DFT results

At the PET-MAD-S 1.6 (machine-learned potential) level, NbVSi2 (space group Pmmm) shows a volume per atom of 14.4 Å³/atom.
At the PET-OMat-S (machine-learned potential) level, hexagonal germanium telluride (space group P63mc) (remark: doubtful: it includes the strain energy of another functional's geometry) shows a ΔEf of 0.02 eV/atom. Experimentally, GeTe (R3m) has a formation enthalpy of -7.8 kcal/mol, or -0.169 eV/atom (298 K).
At the PBE level, tetragonal KSn2Cl5 (space group I4/mcm) (at a pressure of 4 GPa) shows a frequency of the lowest Γ-point optical mode (negative values denote imaginary frequencies) of 48.47 cm-1, a mean high-frequency relative permittivity of 4.858 and an isotropically averaged refractive index n(λ → ∞) of 2.204.
At the PET-OMAD-S (machine-learned potential) level, rhombohedral potassium niobate (space group R3m) shows a volume per atom of 12.9 Å³/atom. Measurements on KNbO3 (P4mm) find a volume of 12.98 Å³/atom (diffraction).
At the rev-vdW-DF2 level, W2Mo2SeTe7 (space group Pm) (-1% uniaxial strain along [010]) shows a computed electronic band gap of 0.76 eV.
According to PBEsol, orthorhombic TaNbN2 (space group Imm2) (remark: doubtful: it includes the strain energy of another functional's geometry) has a ΔEf of -1.37 eV/atom.
At the PBE level, orthorhombic ZrCr3N4 (space group Cmmm) (at a pressure of 3 GPa) shows a density of electronic states g(E) within roughly 0.2 eV on either side of the Fermi level of 0.415 states/eV per atom, a spin polarisation near the Fermi level of 33.29 % and a largest local spin magnetic moment μ_spin of 2.654 μB.
According to PBE0, wurtzite SiGe (space group P63mc) ([11-20] axis strained by +2.4%, remaining dimensions unchanged) (remark: doubtful: the step to a band edge, which was taken from another method's bands, may not hold here) has a computed electronic band gap of 1.37 eV. As measured, Si0.5Ge0.5 (alloy, amorphous) has an optical gap of 1.45 eV (film, hydrogenated a-Si,Ge:H, about 50 at.% Ge, glow discharge, Tauc plot).
At the PET-OMat-S (machine-learned potential) level, L12 YPt3 (space group Pm-3m) shows a ΔEf of -1.01 eV/atom. When YPt3 (Pm-3m) is measured, the formation enthalpy is -347.6 kJ/mol (direct synthesis calorimetry).
At the PBE+U level, triclinic Ni3Ga4B3O15 (space group P1) shows a volume per atom of 11.7 Å³/atom.
At the PBE level, monoclinic Ti3Te4 (space group C2/m) ((001)-plane biaxial strain: +1%) shows a density of electronic states g(E) within roughly 0.2 eV on either side of the Fermi level of 0.982 states/eV per atom, an E(ε) − E(0) of 1.694 meV atom⁻¹ and a mean in-plane stress (negative in compression) of 1.086 GPa.
According to PBE, CaCdF4 (space group P4/mmm) (-0.8% biaxial strain in the (100) plane) has a hole eff. mass (directional harmonic avg.) of 2.024 m₀, an E(ε) − E(0) of 1.007 meV atom⁻¹ and a mean in-plane stress (negative in compression) of -1.025 GPa.